DFT results

NbSbO₅ (Cc, #9) by PBE (remark: doubtful) → hole effective mass m_h* harmonically averaged over directions 3.479 m_e
σ-Ni₂P₂O₇ (P2₁/c, #14), +2% biaxial strain in the (001) plane by PBEsol (remark: not the ground state) → unit cell dimension a 4.539 Å, b-axis lattice constant 10.02 Å, cell parameter along the c axis 5.077 Å, density ρ 4.226 g/cm³, mean nearest-neighbor separation 1.624 Å, min. O–1NN distance 1.535 Å; vs experiment: Ni2P2O7 (P21/c): a = 4.475, c = 5.212 Å (diffraction, on the paper's own axes); unstrained Ni2P2O7 (β, C2/m): density 4.1698 g/cm³ (single crystal, 853 K, X-ray density, high-temperature Weissenberg X-ray)
Pb₂FeNbO₆ (P4/mmm, #123), +1.2% biaxial strain in the (001) plane by PBE (remark: not the ground state) → net magnetization 0.41 μB/atom
W5Mo3 (P2) by WC → electronic DOS in a window of about ±0.2 eV centered on the Fermi energy 0.506 states/eV per atom
Hf₂TiO₆ (Immm, #71), at 8 GPa by PBEsol → average volume per atom 9.9 Å³ per atom
SrMnO3 (C2221) by PBE+U → highest spin moment of any atom 2.990 μ_B; vs experiment: ordered moment 2.27 μB (4-layer polytype, for Mn, neutron powder diffraction)
GeC₅ (P3m1, #156) by optB88-vdW → calculated band-gap energy 1.02 eV
rock-salt TaC (Fm-3m, #225) by SCAN → elastic constant C44 188.3 GPa, Poisson's ratio (Hill) 0.229, polycrystalline longitudinal sound velocity 6.715 km s⁻¹, polycrystalline transverse sound velocity 3.981 km s⁻¹, Debye temperature from elastic wave velocities 590.5 K; vs experiment: C44 190 GPa (B1, single crystal, neutron data), Poisson's ratio 0.24 (298 K), Debye temperature 573 K (from elastic constants, per gram-atom basis, average or preferred value)